| compound | case | method | shear modulus (Hill average) [GPa] | Young's modulus (Hill average) [GPa] | energy relative to the unstrained cell [meV/atom] | uniaxial stress, positive in tension [GPa] | Poisson's ratio (Hill average) | longitudinal speed of sound in a polycrystal [km/s] | expt. |
|---|---|---|---|---|---|---|---|---|---|
| cubic magnesium silicide | uniaxial strain ∥ [110]: -1.5% | PBEsol | 45.07 | 107.6 | 1.814 | -1.684 | 0.194 | 7.632 | unstrained Mg2Si (Fm-3m): shear modulus 47.6 GPa (single crystal, isotropic average of measured single-crystal elastic constants), Young's modulus 110 GPa (resonant ultrasound), Poisson's ratio 0.18 |